DFT results

KLiSe (#129) by PBE+D4 -> ε(0) 8.3
tetragonal perovskite PbTiO3, -0.75% uniaxial strain parallel to [110] by DFT-PBE -> average strain perpendicular to the loading direction 0.385 %
Ni2Ga3 (P-3m1) by DFT-PBEsol -> formation energy -0.46 eV atom⁻¹
hexagonal diamond Si (#194), ε_biax = -0.5% in the (10-10) plane by PET-OMAD-S (machine-learned potential) -> volume per atom 19.9 Å^3/atom; vs experiment: unstrained Si (Fd-3m): volume 20.02 Å³/atom (diffraction)
ordered Ta0.5Nb0.5N (#12) by DFT-PBEsol -> unit-cell edge length a 12.19 Å, b 2.950 Å, lattice parameter c 5.114 Å, theoretical density 12.02 g/cm3, nearest-neighbor distance averaged over all atoms 2.186 Å, conventional unit cell angle β 114.8 degrees
Ga3N2As (#156) by DFT-PBE -> mean density of states in a window of roughly ±0.2 eV centred on EF 0.131 states/eV per atom
CoNiCu2 (#99) by MACE-MPA-0 (machine-learned potential) -> Voigt–Reuss–Hill shear modulus 71.89 GPa, Young's modulus E in the Hill approximation 187.4 GPa, C11 284.8 GPa, C12 69.82 GPa, C13 124.7 GPa, C33 223.0 GPa
alpha-CdSO4 by DFT-PBE (remark: without LO-TO splitting) -> highest-frequency Γ mode without LO–TO splitting 1096 cm-1
chlorargyrite (AgCl), constrained to the AgBr lattice by DFT-HSE06 -> computed minimum direct band gap 4.200 eV; vs experiment: unstrained AgCl (Fm-3m): smallest direct gap 5.1 eV (roughly, at an unstated temperature, from the absorption edge)
ordered PtS0.5Se1.5 (#164), P-3m1 chemical order, 25% hetero-pairs by PBE+D3(BJ) -> unit-cell edge length a 3.723 Å, lattice parameter c 19.10 Å, theoretical density 9.552 g/cm3, nearest-neighbor distance averaged over all atoms 2.489 Å
cubic HfO2 (Fm-3m), at 4 GPa by DFT-PBE -> lowest q = 0 optical phonon frequency ν_opt (minus sign if imaginary) 241.4 cm-1, mean electronic dielectric constant ε∞ 5.237; vs experiment: HfO2 (phase not stated) at ambient pressure: electronic permittivity 4 (refractive index squared)
IrCo2 (#164), +2.4% uniaxial strain parallel to [0001] by DFT-PBEsol (remark: not the ground state) -> volume per atom 12.1 Å^3/atom
ZrGeSi2O8 (#1) by DFT-PBEsol -> theoretical density 2.807 g/cm3, nearest-neighbor distance averaged over all atoms 1.677 Å, unit-cell edge length a 7.421 Å, b 7.456 Å, lattice parameter c 9.068 Å
L12 MgAg3 by DFT-PBEsol -> Voigt–Reuss–Hill shear modulus 34.60 GPa, Young's modulus E in the Hill approximation 92.80 GPa, C11 121.7 GPa, C12 84.98 GPa, C44 52.85 GPa
FeCo2Ni (P4/mmm) by DFT (LDA) -> formation energy -0.01 eV atom⁻¹
Cd2MgS2Se (#156) by DFT-PBE -> formation energy -0.86 eV atom⁻¹